DFT results

According to r2SCAN, aluminium nitride [#136] (remark: without LO-TO splitting) has a highest Γ-point phonon frequency of 834 cm-1. Experimentally, AlN (F-43m) has a highest zone-centre phonon of 646 cm⁻¹ (film, infrared spectroscopic ellipsometry).
According to r2SCAN, xenotime erbium(III) phosphate (remark: without LO-TO splitting) has a highest Γ-point phonon frequency of 1066 cm-1. When it is measured, the highest zone-centre phonon is 1060 cm⁻¹ (single crystal, 295 K, polarised Raman scattering).
At the r2SCAN level, C15 LaNi2 [#227] (remark: without LO-TO splitting) shows a highest Γ-point phonon frequency of 214 cm-1.
At the r2SCAN+rVV10 level, CdS [R3m] (remark: without LO-TO splitting) shows a highest Γ-point phonon frequency of 300 cm-1. When CdS (F-43m) is measured, the highest zone-centre phonon is 246 cm⁻¹ (film, 4.1 nm, 100 K, in situ resonant Raman).
At the r2SCAN level, HgZn3S4 (mercury zinc sulfide) [#31] (remark: without LO-TO splitting) shows a highest Γ-point phonon frequency of 333 cm-1.
At the r2SCAN level, AlSiCN [#156] (remark: without LO-TO splitting) shows a highest Γ-point phonon frequency of 801 cm-1.
According to r2SCAN+U, CoMn3O8 (cobalt manganese oxide) [#186] (remark: without LO-TO splitting) has a highest Γ-point phonon frequency of 732 cm-1.
At the r2SCAN level, nitratine (nitrate of soda) (remark: without LO-TO splitting) shows a highest Γ-point phonon frequency of 1410 cm-1. Experimentally, NaNO3 (R-3c) has a highest zone-centre phonon of 1384 cm⁻¹ (powder, film, micro-Raman).